DFT results

rhombohedral HgSnSTe [R3m, rhombohedral]
functional: GGA-PBE
atomic volume: 26.8 Å³ per atom

rhombohedral Mg2Ge2N3Cl3 [R3, rhombohedral], +2.4% (10-10) biaxial strain
functional: LDA
CBM effective mass: 0.34 m0

ZnCd [Fd-3m]
functional: GGA-PBEsol
calculated band gap: 0.00 eV

orthorhombic WMo3Te8 [Imm2, orthorhombic], under 3 GPa pressure
functional: optB88-vdW
remark: doubtful
CBM effective mass: 0.51 m0

4H-SiC, initial structure: P63mc, variant 1
functional: GGA-PBE
atomic volume: 10.5 Å³ per atom
measured: SiC (R3m): volume = 10.35 Å³/atom (diffraction)

rhombohedral CdTiP2 [R3m, rhombohedral]
functional: LAK
remark: doubtful: it includes the strain energy of another functional's geometry
formation energy: -0.37 eV/atom

rhombohedral BaPtZnGa [R3m, rhombohedral]
functional: r²SCAN
remark: doubtful: it includes the strain energy of another functional's geometry
formation energy: -0.67 eV/atom

orthorhombic ScPb2NbO6 [Pmm2, orthorhombic], -1% (010) biaxial strain
functional: GGA-PBEsol
elastic strain energy: 2.225 meV per atom
mean in-plane stress σ_∥ (positive = tensile): -2.366 GPa